We ran GAM on NaLuAs2O6 (R3) and found that its mh* (harmonic average over directions) is 1.515 m0.
We ran DFT-PBEsol on Cr2MoRu (R-3m) and found that its elastic tensor component C33 is 436.0 GPa, its elastic tensor component C44 is 107.7 GPa, its ω_max(Γ) of the simulation cell is 237.4 cm⁻¹, its Poisson's ratio (Voigt–Reuss–Hill average) is 0.333, its polycrystalline longitudinal sound velocity is 6.677 km/s and its polycrystalline transverse sound velocity is 3.343 km/s.
We ran DFT-PBEsol on CsRb2As (Fm-3m) (remark: doubtful) and found that its relative permittivity εr (electronic contribution, averaged over directions) is 7.912 and its orientationally averaged refractive index in the long-wavelength limit is 2.813.
We ran DFT-PBEsol on HfZrSnC (P-6m2) and found that its calculated Eg is 0.00 eV.
We ran MACE-MPA-0 (machine-learned potential) on SrYAuS3 (Cmcm) and found that its E_f is -1.57 eV/atom.
When C15 TaV2 is calculated with HISS, the frequency of the lowest Γ-point optical mode (negative values denote imaginary frequencies) is -116.2 cm⁻¹.
In experiments on PbO2 (β, P42/mnm), the optical gap is 1.7 eV. When PbO2 (I4/m) is calculated with DFT-HSE06, the calculated Eg is 1.49 eV.
When HfTaCSb (P-6m2) is calculated with DFT-r2SCAN, the density of electronic states g(E) within roughly 0.2 eV on either side of the Fermi level is 0.329 states/eV per atom.
Measurements on Zr2InN (hexagonal, P63/mmc) find a density of 7.53 g/cm³ (X-ray density). When Zr2InN (R-3m) is calculated with DFT-r2SCAN, the crystal density is 7.388 g cm⁻³, the mean nearest-neighbour (NN) spacing is 2.488 Å, the unit-cell parameter a is 3.283 Å, the cell parameter along the c axis is 22.48 Å and the avg. NN distance at the In site (12 neighbors) is 3.206 Å.
We ran DFT-r2SCAN on RhSn2 (I4/mcm) (+2% biaxial strain in the (001) plane) and found that its frequency of the lowest Γ-point optical mode (negative values denote imaginary frequencies) is 64.41 cm⁻¹.
When In4P3Sb (R3m) is calculated with DFT-HSE06, the bulk modulus B is 60 GPa.
When Mg2Sc (Fd-3m) is calculated with DFT-PBEsol, the density of electronic states g(E) within roughly 0.2 eV on either side of the Fermi level is 1.238 states/eV per atom.
When Cs2SnSe3 (C2/m) is measured, the volume is 41.20 Å³/atom (diffraction). When Cs2SnSe3 (Cmcm) is calculated with DFT-r2SCAN, the average volume per atom is 38.6 Å³ per atom.
We ran GFN1-xTB (tight binding) on Pd7Te (Fm-3m) (remark: without LO-TO splitting) and found that its highest Γ-point phonon frequency is 218 cm⁻¹.
We ran DFT (LDA) on NbSTe (P3m1) and found that its density of electronic states g(E) within roughly 0.2 eV on either side of the Fermi level is 0.793 states/eV per atom.
When Mo4SiC2P (P-6m2) is calculated with HISS+SOC, the calculated Eg is 0.00 eV.